Calculated properties

PBE run on BaPbTi2O6 (space group #107) (remark: doubtful: it relaxed to a cell whose proportions differ from the given one's by over 8%) finished: enthalpy of formation = -2.71 eV per atom
PBE run on GaAl5 (100) (space group #12), film 6.0 angstroms in thickness (remark: doubtful: the k-mesh, or the interpolation on it, may be too coarse) finished: near-Fermi-level density of states (DOS, window half-width ≈ 0.2 eV) = 0.413 states/eV per atom
HSE06@PBE run on Al5GaN6 (space group #157), neutral N_i, 36 atoms/cell (remark: doubtful) finished: computed max. energy gap near EF = 1.756 eV
PBEsol run on zirconium diselenide (ZrSe2) (space group #29), (100) surface plane, film 10.0 angstroms in thickness finished: ionisation energy = 4.11 eV; vs observed: ZrSe2 (P-3m1): ionisation energy = 6.12 eV (single crystal, (001) face, photoemission)
vdW-DF run on rhombohedral bismuth selenide, nanosheet, layer number N = 1 (remark: doubtful: it includes the strain energy of another functional's geometry) finished: enthalpy of formation = -0.32 eV per atom
PBEsol run on MoSSe, neutral Mo_Se in a sheet, 36 atoms/cell finished: total magnetization of the cell = 2 Bohr magnetons, highest spin moment of any atom = 1.518 Bohr magnetons
PBEsol run on Be2TaVB2 (space group #187), neutral v_B, relative to the pure elements, supercell of 24 atoms finished: defect formation enthalpy ΔHf = 3.12 eV
PBEsol run on AuPb4 (space group #68) finished: near-Fermi-level density of states (DOS, window half-width ≈ 0.4 eV) = 0.479 states/eV per atom